Computed values

* CsHoSe2 (P63/mmc): GGA-PBE ρ 5.81 g cm⁻³, E_hull (compound itself excluded from the hull) -59 meV/atom
* V3Tc2F14 (P-1): r2SCAN+U ρ 4.08 g cm⁻³, E_hull (compound itself excluded from the hull) 93 meV/atom
* Cu2TiBr6 (P-3): r²SCAN calculated Eg^dir 0.80 eV
* MnCr2O5 (manganese chromium oxide) (C2/c): r2SCAN+U volume per atom 9.8 Å³ per atom
* NiTaTe2 (nickel tantalum telluride) (Pmna): r²SCAN E_f -0.42 eV atom⁻¹
* Na-Ag-Bi compound Na2AgBi (Cmcm): r2SCAN+rVV10 bulk modulus B0 26 GPa
* Cs-Pd-Tl-Pb compound CsPd3TlPb4 (P3m1): r²SCAN volume per atom 30.2 Å³ per atom
* gadolinia (Gd2O3) (Pnma): r²SCAN calculated Eg^dir 4.06 eV; vs experimental value: Gd2O3 (C2/m): optical gap 5.1 eV (roughly, at an unstated temperature, by electron energy-loss spectroscopy, on a thinned polycrystal)